Computed values

r²SCAN run on Mn3Co4Ge (I4/mmm), neutral Co vacancy defect finished: M_tot(with vacancy) − M_tot(pristine) = 2.17 Bohr magnetons
r²SCAN run on monoclinic NaSbS2(010) surface (C2/c) finished: surface energy γ = 0.2 J m⁻²
r2SCAN+rVV10 run on Sc4Mg (C2/m) finished: volume = 24 Å^3/atom
r2SCAN+rVV10 run on trigonal Cs3Sb2Cl9 (P-3m1) finished: computed minimum vertical gap between the valence and conduction bands = 2.53 eV [experimental value: Cs3Sb2Cl9 (orthorhombic beta phase, Pnma): optical gap = 2.86 eV (UV-vis absorption)]
r²SCAN run on Ni7Pd5 (C2/m) finished: max. atomic moment = 1.03 Bohr magnetons, spontaneous magnetization = 0.57 T, modulus of the electron spin polarization P(EF) = 72 %, magnetic energy difference ΔE = E_other − EFM (lowest-energy other order) = 22 meV per magnetic atom
r²SCAN run on LaZnPb(10-12) surface (P63/mmc) finished: electron work function = 3.5 eV
HSE06+D3 run on Cd2Sn2As3P (C2) finished: computed electronic band gap = 0.7 eV
r²SCAN run on HfRhGa (P-62m), (30-32) surface finished: electron work function = 4.2 eV
r²SCAN run on AgPdF4 (C2/m) finished: max. atomic moment = 0.63 Bohr magnetons, spontaneous magnetization = 0.00 T, magnetic energy difference ΔE = E_other − EFM (lowest-energy other order) = -18 meV per magnetic atom
r2SCAN+rVV10 run on LiBeSb (P63mc) finished: density = 4.53 g/cc, energy above the lowest-energy combination of other phases = 13 meV per atom, cohesive energy = 3.09 eV/atom
r²SCAN run on Be8Sn7SiAs12P4(110) surface (P1) (remark: perhaps lowered by a distortion) finished: surface energy γ = 0.9 J m⁻²
r2SCAN+rVV10 run on K4Na4W7MoO24 (P4mm) finished: E_f = -2.4 eV/atom
an optimally tuned hybrid (PBE-based, with a spin-orbit correction) run on spinel CdAl2O4 finished: computed Eg^dir − Eg (optimally tuned hybrid) = 0.00 eV
r2SCAN+U run on Ba8InCr7F40 (P1) (remark: the magnetic order is undecided) finished: max. atomic moment = 2.38 Bohr magnetons, spontaneous magnetization = 0.04 T, magnetic energy difference ΔE = E_other − EFM (lowest-energy other order) = -1 meV per magnetic atom
r²SCAN run on CoNi (Pmma) finished: magnetic moment = 1.3 μB/atom [experimental value: Co0.5Ni0.5 (alloy, Fm-3m): saturation moment per atom = 1.14 μB]
HSE06 run on YAlO3 (P63cm) finished: volume = 12 Å^3/atom [experimental value: YAlO3 (P63/mmc): volume = 12.34 Å³/atom (diffraction)]
r2SCAN, Reuss's bound at 300 K run on Sc2Fe3Ir (R-3m) finished: bulk modulus (Reuss bound) at room temperature calculated with r²SCAN = 139.1 GPa
r²SCAN run on NdPtSi (I41md) finished: bulk modulus B = 123 GPa
r2SCAN+U run on BaFe12O19 (P63/mmc) finished: density = 5.26 g/cc, energy above the lowest-energy combination of other phases = 0 meV per atom [experimental value: density = 5.3 g/cm³ (magnetoplumbite, 298 K, theoretical (X-ray) density)]
r2SCAN+rVV10 run on Y4Mg3Co2(001) surface (P2/m) finished: surface energy γ = 1.0 J m⁻²
r2SCAN+rVV10 run on Ba2PBr(10-14) surface (R-3m) finished: surface energy γ = 0.4 J m⁻²
r2SCAN+rVV10 run on Zn3Te2Se (Imm2) finished: E_f = -0.6 eV/atom
a hybrid's calculation of manganese's light (HSE06 ΔSCF on r2SCAN+U's structure, scaled to measurement) run on AgZn3InS5 (P1) finished: Mn²⁺ emission energy = 1.989 eV
r²SCAN run on Ir3InGa2 (P-3m1) finished: volume = 15 Å^3/atom
HSE06+D3 run on CsBr2F (P4/mmm) finished: E_f = -1.5 eV/atom
r²SCAN run on Pd2ZnSi (P21) finished: bulk modulus B = 159 GPa
r²SCAN run on Nd2Cu3Ga5 (P-4m2) finished: E_f = -0.5 eV/atom
r2SCAN+rVV10 run on MgCd2Se2S (Imm2) finished: magnetic moment = 0.0 μB/atom
r²SCAN run on GeAs2 (Pbam) finished: r2SCAN-calculated ε_inf = 12.07
r²SCAN run on ZnIn2SnP4 (I-4) finished: bulk modulus B = 71 GPa
r²SCAN run on Pd2SeS (P-4m2) finished: E_f = -0.4 eV/atom
r²SCAN run on Rh2InSn2 (Pmmn), no spin finished: density = 9.53 g/cc, cohesive energy = 4.36 eV/atom, density of states at the Fermi level = 0.419 per eV per atom